Simulation summary

## Y3Bi2Te [Immm]
r2SCAN+rVV10 results
average volume per atom: 30 Å^3/atom

## Mg4InGa3Sb4Se4 [Pm, No. 6]
r2SCAN+rVV10 results
average volume per atom: 28 Å^3/atom

## Rb5NiO4 [Pbca, No. 61]
r2SCAN+U results
average volume per atom: 22 Å^3/atom

## baddeleyite-type TiO2 [P21/c]
HSE06+D3 results
average volume per atom: 9 Å^3/atom
experiment: volume 8.68 Å³/atom (diffraction)

## BiTe [P-3m1]
r2SCAN+D4 results
average volume per atom: 35 Å^3/atom
experiment: volume 33.89 Å³/atom (diffraction)

## Sb2TeSe2 [P-3m1, No. 164]
r2SCAN+rVV10 results
average volume per atom: 29 Å^3/atom
experiment: Sb2TeSe2 (R3m): volume 28.79 Å³/atom (diffraction)

## GaAlTe3 [Cmc21, No. 36]
r2SCAN results
average volume per atom: 32 Å^3/atom

## Hf4NbN5 [I4/m, No. 87]
r2SCAN results
average volume per atom: 11 Å^3/atom

## chalcopyrite copper gallium selenide
r2SCAN results
average volume per atom: 22 Å^3/atom
experiment: volume 21.76 Å³/atom (293 K, diffraction)

## Zr4Ni4GaGe2As [I-42m, No. 121]
r2SCAN results
average volume per atom: 17 Å^3/atom

## FeRuSi3 [P21/c, No. 14]
r2SCAN results
average volume per atom: 13 Å^3/atom

## BeAlB3O7 [P-43m, No. 215]
r2SCAN results
average volume per atom: 8 Å^3/atom

## NiP (nickel monophosphide) [Fm-3m, No. 225]
r2SCAN results
average volume per atom: 16 Å^3/atom
experiment: NiP (Pbca): volume 12.72 Å³/atom (diffraction)

## Sc2Te3 (scandium sesquitelluride) [Immm, No. 71]
HSE06+D3 results
average volume per atom: 28 Å^3/atom
experiment: Sc2Te3 (Fddd): volume 29.41 Å³/atom (298 K, diffraction)

## La2NdTe3 [P-62m, No. 189]
r2SCAN results
average volume per atom: 34 Å^3/atom

## Al2Si2O7 [P-1, No. 2]
HSE06 results
average volume per atom: 10 Å^3/atom

## OF2 (oxygen difluoride) [Aea2, No. 41]
r2SCAN+rVV10 results
average volume per atom: 14 Å^3/atom

## InAlMoO6 [Pbcn, No. 60]
r2SCANh results
average volume per atom: 11 Å^3/atom

## Ca2YFe3O9 [P21/c]
r2SCAN+U results
average volume per atom: 11 Å^3/atom

## YIn2SbO7 [Imma, No. 74]
r2SCAN results
average volume per atom: 13 Å^3/atom

## K2MgSb [P4/nmm, No. 129]
r2SCAN results
average volume per atom: 42 Å^3/atom

## BaGe2PN5 [P212121, No. 19]
r2SCAN+rVV10 results
average volume per atom: 13 Å^3/atom

## Li3P [Fm-3m]
r2SCAN+rVV10 results
average volume per atom: 13 Å^3/atom
experiment: Li3P (P63/mmc): volume 14.63 Å³/atom (167 K, diffraction)

## GdFeO3 [P63cm]
r2SCAN+U results
average volume per atom: 13 Å^3/atom
experiment: GdFeO3 (Pnma): volume 11.50 Å³/atom (diffraction)

## U4WMo [P6/mmm, No. 191]
LDA results
average volume per atom: 17 Å^3/atom

## IrPdIn2 [Fm-3m, No. 225]
r2SCAN+rVV10 results
average volume per atom: 17 Å^3/atom

## HfS [I41md]
r2SCAN results
average volume per atom: 17 Å^3/atom

## CaTi2O5 [Cmcm]
r2SCAN results
average volume per atom: 12 Å^3/atom

## Ge2W2Mo3N4Te6S2 [P3]
HSE06 results
average volume per atom: 22 Å^3/atom

## Ti2NbB6 [R-3m, No. 166]
r2SCAN results
average volume per atom: 9 Å^3/atom

## MgHg3S4 [I-42m, No. 121]
r2SCAN+rVV10 results
average volume per atom: 25 Å^3/atom

## HgCdSnS4 [Imma]
r2SCAN+rVV10 results
average volume per atom: 23 Å^3/atom